{"formula": "BaTa2O6", "sg": "P-31m", "case": "-0.8% biaxial strain in the (0001) plane", "xc": "DFT (PBEsol)", "remark": "without LO-TO splitting", "highest phonon wavenumber at q = 0 (without LO–TO splitting) [cm-1]": 766}
{"formula": "B19 MoIr", "sg": "Pmma", "case": "+1% biaxial strain in the (001) plane", "xc": "vdW-DF2", "remark": "without LO-TO splitting", "highest phonon wavenumber at q = 0 (without LO–TO splitting) [cm-1]": 193}
{"formula": "Y2S3", "sg": "R-3", "xc": "DFT (r2SCAN)", "remark": "without LO-TO splitting", "highest phonon wavenumber at q = 0 (without LO–TO splitting) [cm-1]": 335}
{"formula": "CdZnS2", "sg": "R3m, no. 160", "xc": "MACE-MPA-0 (machine-learned potential)", "remark": "without LO-TO splitting", "highest phonon wavenumber at q = 0 (without LO–TO splitting) [cm-1]": 312}
{"formula": "Hf2ZrC2N", "sg": "I4mm, no. 107", "xc": "DFT (PBEsol)", "remark": "without LO-TO splitting", "highest phonon wavenumber at q = 0 (without LO–TO splitting) [cm-1]": 610}
{"formula": "TaVMoCu", "sg": "F-43m, no. 216", "xc": "PET-OMat-S (machine-learned potential)", "remark": "without LO-TO splitting", "highest phonon wavenumber at q = 0 (without LO–TO splitting) [cm-1]": 216}
{"formula": "Ba3SrNb2O9", "sg": "P-3m1, no. 164", "case": "biaxial ε∥ = -1.5%, (10-10) plane", "xc": "DFT (r2SCAN)", "remark": "without LO-TO splitting", "highest phonon wavenumber at q = 0 (without LO–TO splitting) [cm-1]": 843}
{"formula": "rutile tin dioxide", "sg": "P4_2/mnm, no. 136", "case": "biaxial ε∥ = -0.75%, (100) plane", "xc": "PBEsol+D3(BJ)-ATM+SOC", "remark": "without LO-TO splitting", "highest phonon wavenumber at q = 0 (without LO–TO splitting) [cm-1]": 752, "measured": "unstrained SnO2 (rutile, P42/mnm): highest zone-centre phonon = 776 cm⁻¹ (B2g Raman)"}
{"formula": "BaSrCa2P2O", "sg": "I4mm, no. 107", "case": "+1% [001] uniaxial strain, lateral dimensions fixed", "xc": "HISS", "remark": "without LO-TO splitting", "highest phonon wavenumber at q = 0 (without LO–TO splitting) [cm-1]": 397}
{"formula": "KTl2TaO4", "sg": "Cm, no. 8", "xc": "DFT (PBEsol)", "remark": "without LO-TO splitting", "highest phonon wavenumber at q = 0 (without LO–TO splitting) [cm-1]": 834}
{"formula": "CaAu4ZnIn", "sg": "I-4m2, no. 119", "xc": "SevenNet-l3i5 (machine-learned potential)", "remark": "without LO-TO splitting", "highest phonon wavenumber at q = 0 (without LO–TO splitting) [cm-1]": 198}
{"formula": "Ca3SrO4", "sg": "Cmmm, no. 65", "xc": "DFT (PBEsol)", "remark": "without LO-TO splitting", "highest phonon wavenumber at q = 0 (without LO–TO splitting) [cm-1]": 480}
{"formula": "B2 RhAl", "sg": "Pm-3m", "case": "+2% biaxial strain in the (111) plane", "xc": "DFT (PBEsol)", "remark": "without LO-TO splitting", "highest phonon wavenumber at q = 0 (without LO–TO splitting) [cm-1]": 305}
{"formula": "TiTaC", "sg": "R3m, no. 160", "xc": "DFT (r2SCAN)", "remark": "without LO-TO splitting", "highest phonon wavenumber at q = 0 (without LO–TO splitting) [cm-1]": 676}
{"formula": "CdPb2Se3", "sg": "P-3m1, no. 164", "case": "at the lattice parameters of MgPb2Se3", "xc": "SevenNet-l3i5 (machine-learned potential)", "remark": "without LO-TO splitting", "highest phonon wavenumber at q = 0 (without LO–TO splitting) [cm-1]": 157}
{"formula": "Na2AgPO4", "sg": "I-42m", "xc": "PET-MAD-S 1.6 (machine-learned potential)", "remark": "without LO-TO splitting", "highest phonon wavenumber at q = 0 (without LO–TO splitting) [cm-1]": 972}
{"formula": "TiPtCu4", "sg": "F-43m, no. 216", "xc": "DFT (PBEsol)", "remark": "without LO-TO splitting", "highest phonon wavenumber at q = 0 (without LO–TO splitting) [cm-1]": 393}
{"formula": "3R-TaS2", "sg": "R3m", "xc": "optPBE-vdW", "remark": "without LO-TO splitting", "highest phonon wavenumber at q = 0 (without LO–TO splitting) [cm-1]": 386, "measured": "TaS2 (2H, P63/mmc): highest zone-centre phonon = 400 cm⁻¹ (Raman spectroscopy)"}
{"formula": "Ru2Al3", "sg": "I4/mmm, no. 139", "case": "biaxial ε∥ = -3%, (110) plane", "xc": "DFT (r2SCAN)", "remark": "without LO-TO splitting", "highest phonon wavenumber at q = 0 (without LO–TO splitting) [cm-1]": 454}
{"formula": "LaSc2Ga3", "sg": "P4/mmm", "xc": "vdW-DF-cx", "remark": "without LO-TO splitting", "highest phonon wavenumber at q = 0 (without LO–TO splitting) [cm-1]": 231}
{"formula": "ZnIn2Se4", "sg": "P-42m", "case": "-1% biaxial strain in the (001) plane", "xc": "HISS", "remark": "without LO-TO splitting", "highest phonon wavenumber at q = 0 (without LO–TO splitting) [cm-1]": 227}
{"formula": "HfMoGa", "sg": "Imma, no. 74", "xc": "PET-MAD-S 1.6 (machine-learned potential)", "remark": "without LO-TO splitting", "highest phonon wavenumber at q = 0 (without LO–TO splitting) [cm-1]": 314}
{"formula": "WAuNi2", "sg": "I-4m2, no. 119", "xc": "MACE-MPA-0 (machine-learned potential)", "remark": "without LO-TO splitting", "highest phonon wavenumber at q = 0 (without LO–TO splitting) [cm-1]": 228}
{"formula": "BiRhI6", "sg": "C2", "case": "-2.25% uniaxial strain along [100], other dimensions held", "xc": "r²SCAN+D3(BJ)", "remark": "without LO-TO splitting", "highest phonon wavenumber at q = 0 (without LO–TO splitting) [cm-1]": 201}